Simulation summary

Ca2NbO4 in Pbam, (101) facet
functional: r2SCAN meta-GGA
ionization energy: 2.19 eV

TbNiGeH2 in P63/mmc
functional: r2SCAN meta-GGA
phonon-limited resistivity at 300 K: 14.4 μΩ cm

BGdO5Si in P31
functional: r2SCAN meta-GGA
remark: the magnetic order is undecided
magnetic moment: 0.88 μB per atom

GeVO3 in R-3, temperature: 300
functional: r²SCAN+U
share of the heat-carrying phonons' scattering that is by four-phonon collisions at 300 K by the Boltzmann equation in r2SCAN+U: 1.8 %
free path beyond which half of the heat is carried at 300 K by the Boltzmann equation in r2SCAN+U: 89.1 nm
rise in the lattice thermal conductivity in r2SCAN+U at 300 K with one isotope of each element: 1.6 %

LiMg2B4 in R-3m, spin-orbit: if heavy
functional: anisotropic Eliashberg theory in r²SCAN
superconducting temperature by anisotropic Eliashberg theory in r2SCAN, with any correction for spin-orbit coupling: 39.7 K

Co3PtBe4 in P4/mmm, (201) surface
functional: r2SCAN meta-GGA
work function: 5.03 eV

BPH4 in Pmn21, (012) surface
functional: r²SCAN+rVV10
surface energy: 0.18 J/m²

Be4NiZn in F-43m
functional: r2SCAN meta-GGA
density: 5.00 g/cm³
energy above competing phases: -4 meV/atom
cohesive energy: 3.78 eV/atom
states at Fermi level: 0.17 per eV per atom

Po3Se4 in P-1
functional: G₀W₀@r²SCAN
lifetime of electrons at 2 eV by G0W0: 14.1 fs
inelastic mean free path of electrons at 2 eV by G0W0: 5.5 nm
inelastic mean free path of electrons at 5 eV by G0W0: 3.2 nm
lifetime of holes at 2 eV by G0W0: 7.9 fs
inelastic mean free path of holes at 2 eV by G0W0: 4.4 nm

Ir3Sn2Bi in P-62m
functional: r2SCAN meta-GGA
phonon-limited resistivity at 300 K along the best direction: 4.75 μΩ cm
ratio of the highest to the lowest resistivity by direction: 8.60
phonon-limited resistivity at 77 K by Ziman's formula in r2SCAN: 2.24 μΩ cm
rise of the phonon-limited resistivity with temperature at 300 K in r2SCAN: 0.348 % per K
Drude lifetime of the electrons at 300 K in r2SCAN: 19.3 fs
plasma energy in r2SCAN: 4.68 eV

Sb4Te3 in R-3m
functional: rev-vdW-DF2
formation energy: -0.08 eV per atom

MgSc3Tc15VZr4 in P3m1, spin-orbit: if heavy
functional: r2SCAN meta-GGA
logarithmic mean energy of the phonons that couple in r2SCAN, with any correction for spin-orbit coupling: 15.3 meV
London penetration depth without defects in r2SCAN, with any correction for spin-orbit coupling: 87 nm
coherence length without defects in r2SCAN, with any correction for spin-orbit coupling: 20 nm
spread of the superconducting gap over the Fermi surface in r2SCAN, with any correction for spin-orbit coupling: 44 %
product of λ and the phonons' mean square energy in r2SCAN, with any correction for spin-orbit coupling: 303 meV²

BiKP2S6 in P21, (101) facet
functional: r2SCAN meta-GGA
surface energy: 0.17 J/m²

Al4BaO8Pb in Ama2
functional: r2SCAN meta-GGA
density: 4.70 g/cm³
energy above competing phases: 18 meV/atom
cohesive energy: 6.01 eV/atom

TaIrGe in F-43m, temperature: 300, grain: 20, mass of: Ta, mass: 51.0
functional: Boltzmann equation in r²SCAN+rVV10, with Ta's mass set to 51
mean lattice thermal conductivity in grains of 20 nm at 300 K by the Boltzmann equation in r2SCAN, with one element's mass changed: 7.07 W/(m K)

baddeleyite-type NNbO in P21/c
functional: DD-RSH-CAM with spin-orbit coupling
computed band gap: 2.82 eV
measured: NNbO (P21/c): band gap 2.1 eV (film)

AsIn3O8RuSi2Sn3 in R3m
functional: r²SCANh
computed band gap: 2.54 eV

Mg2PdCuSnSb in R3m
functional: r²SCAN+rVV10
contrast of the reflectance between polarisations at 633 nm: 14 points
redness a* less yellowness b*: 45

PtTe in R-3m, spin-orbit: if heavy
functional: Ziman's formula (on r²SCAN's electron-phonon coupling, with PBEsol's spin-orbit correction)
rise of the phonon-limited resistivity with temperature at 300 K in r2SCAN, with any correction for spin-orbit coupling: 0.347 % per K

CuPbScTe3 in Cmcm, temperature: 600, bands: hse06, carriers: electrons, doping: 19
functional: phonons at Γ and the response to a field (r²SCAN+rVV10)
static permittivity, as AMSET was given it: 87.9
polar phonon's effective energy: 12 meV

Ag2CdMg2Te4 in C2/m
functional: r²SCAN+rVV10
magnetic moment: 0.00 μB per atom

Mg2GeS4 in Cmcm
functional: r2SCAN meta-GGA
shear modulus: 11 GPa
Young's modulus: 30 GPa

AlB4P4N in R3m
functional: DD-r²SCANH
excess of the least direct gap over the band gap by DD-r2SCANH: 0.93 eV

O6Pt2Ti in Pnnm
functional: r²SCAN+U
lattice thermal conductivity along a at 300 K by the Boltzmann equation in r2SCAN+U: 13.60 W/(m K)
lattice thermal conductivity along b at 300 K by the Boltzmann equation in r2SCAN+U: 16.95 W/(m K)
lattice thermal conductivity along c at 300 K by the Boltzmann equation in r2SCAN+U: 41.09 W/(m K)
lattice thermal conductivity in its best direction at 300 K by the Boltzmann equation in r2SCAN+U: 41.09 W/(m K)
free path beyond which half of the heat is carried at 300 K by the Boltzmann equation in r2SCAN+U: 70.0 nm
mean lattice thermal conductivity with one isotope of each element at 300 K by the Boltzmann equation in r2SCAN+U: 24.05 W/(m K)

α-N5P3 in C2/c, wavelength: 248, thickness: 2000, diameter: 50, bias: 3, gap: HSE06, bands: semilocal, shift: -0.42
functional: HSE06, with a shift set by hand
remark: with an input set by hand
computed band gap in the photodiode: 4.64 eV

pseudobrookite MgO5Ti2
functional: r2SCAN meta-GGA
static dielectric constant: 48.8
measured: static permittivity 16 (pseudobrookite type, ceramic, 293 K, at 1 MHz)

B6RuY2 in Pbam
functional: r2SCAN meta-GGA
bulk modulus: 206 GPa

BeF4V in Cmcm
functional: HSE06 hybrid DFT
computed band gap: 4.68 eV

Cu2O4Zn in I41/amd
functional: strained cells' stresses (r²SCAN+U)
longitudinal modulus, as AMSET was given it: 152 GPa

MgZnAsI in R-3m, temperature: 900, bands: hse06, carriers: electrons, doping: 19
functional: strained cells' stresses (r²SCAN)
longitudinal modulus, as AMSET was given it: 40 GPa

Cs2FeO4 in Pnma
functional: r²SCAN+U
density: 4.36 g/cm³
energy above competing phases: 45 meV/atom

CoO2 in Pa-3
functional: r2SCAN meta-GGA
volume: 7.8 Å³ per atom
measured: CoO2 (Cm): volume 10.12 Å³/atom (diffraction)